Simulation summary

Crystal  Symmetry  Case  Method  Remark  Result  lab value
Mg3CdO2S2  C2  -  r2SCAN+rVV10  -  electron effective mass m* 0.26 m_e  -
tetragonal Ba2CaLaSb2  P-4m2, no. 115  -  HSE  doubtful: the average over energy may be far from the value at the Fermi level itself, and can even change the other way  electronic density of states near the Fermi level (within about 0.2 eV) 1.233 states/eV per atom  -
rhombohedral Li2HfCl6  R-3, no. 148  -  optB88-vdW  -  min. optical phonon freq. at Γ (imag. as negative) 85.58 cm^-1  -
monoclinic ZnCdAl2Ga2O8  C2/m, no. 12  -  HISS  -  vt (polycrystal) 4.079 km/s; Debye temperature derived from elastic moduli 625.0 K  -
GaAlNP  P3m1  -  MS-B86bl  -  atomic volume 15.8 Å³ per atom  -
tetragonal La4Pt3O8  I4/mmm, no. 139  on the lattice of La4Ni3O8  MACE-MPA-0 (machine-learned potential)  without LO-TO splitting  highest-frequency Γ mode without LO–TO splitting 563 cm^-1  -
rhombohedral Sn3H12GaN  R3m, no. 160  -  PBEsol+D3(BJ)  -  electron effective mass m* 0.52 m_e  -
tetragonal Zr2CuZn  P4/mmm, no. 123  -  r²SCAN  -  mass density 7.266 g/cm3; mean nearest-neighbour distance 2.839 Å; a 3.250 Å; c lattice constant 6.736 Å; mean Cu-site bond distance (CN = 12) 2.969 Å  -
rhombohedral Mg2Cd3S5  R-3m, no. 166  -  r²SCAN  without LO-TO splitting  highest-frequency Γ mode without LO–TO splitting 361 cm^-1  -
orthorhombic Ca4SiGeO8  F222, no. 22  -  GGA-PBEsol  -  atomic volume 13.4 Å³ per atom  -
cubic HfMnCoGe  F-43m, no. 216  -  GAM  -  min. optical phonon freq. at Γ (imag. as negative) 198.1 cm^-1  -
zinc-blende GaN  -  -3% uniaxial strain along [111]  PET-OMat-S (machine-learned potential)  -  E_strained − E_unstrained 11.81 meV atom⁻¹; uniaxial stress (tension positive) -10.59 GPa  -
orthorhombic Sn3Pb2Si3  Amm2, no. 38  at 2 GPa  MACE-MPA-0 (machine-learned potential)  -  atomic volume 29.4 Å³ per atom  -
monoclinic Ca4TeSBr2  P2/m, no. 10  -  optPBE-vdW  -  ΔEf -1.78 eV/atom  -
Sc2GaP  Cmcm  -0.5% biaxial strain in the (001) plane  MACE-MPA-0 (machine-learned potential)  -  E_strained − E_unstrained 0.472 meV atom⁻¹; mean biaxial stress (tension positive) -0.773 GPa  -
cubic ZrP  Fm-3m, no. 225  -  PET-MAD-S 1.6 (machine-learned potential)  -  atomic volume 18.6 Å³ per atom  volume = 18.30 Å³/atom (diffraction)